InAlO3 in #161 | LDA | volume 10.0 Å³ per atom
tetragonal zirconium(IV) oxide | MACE-MPA-0 (machine-learned potential) | volume 11.8 Å³ per atom; vs lab value: volume 11.16 Å³/atom (diffraction)
In4SbP3 in #215 | GFN1-xTB (tight binding) | volume 28.2 Å³ per atom
AgCu3Li4S4 in #121 | PET-OMAD-S (machine-learned potential) | volume 14.7 Å³ per atom
SnInAg6 in #123 | GGA-PBEsol | volume 18.0 Å³ per atom
δ′-niobium(III) nitride | LDA | volume 10.3 Å³ per atom; vs lab value: volume 10.55 Å³/atom (diffraction)
GaIn2As3 in #156 | SevenNet-l3i5 (machine-learned potential) | volume 27.7 Å³ per atom
AlYN2 in #156 | PET-MAD-S 1.6+D3(BJ) (machine-learned potential) | volume 14.0 Å³ per atom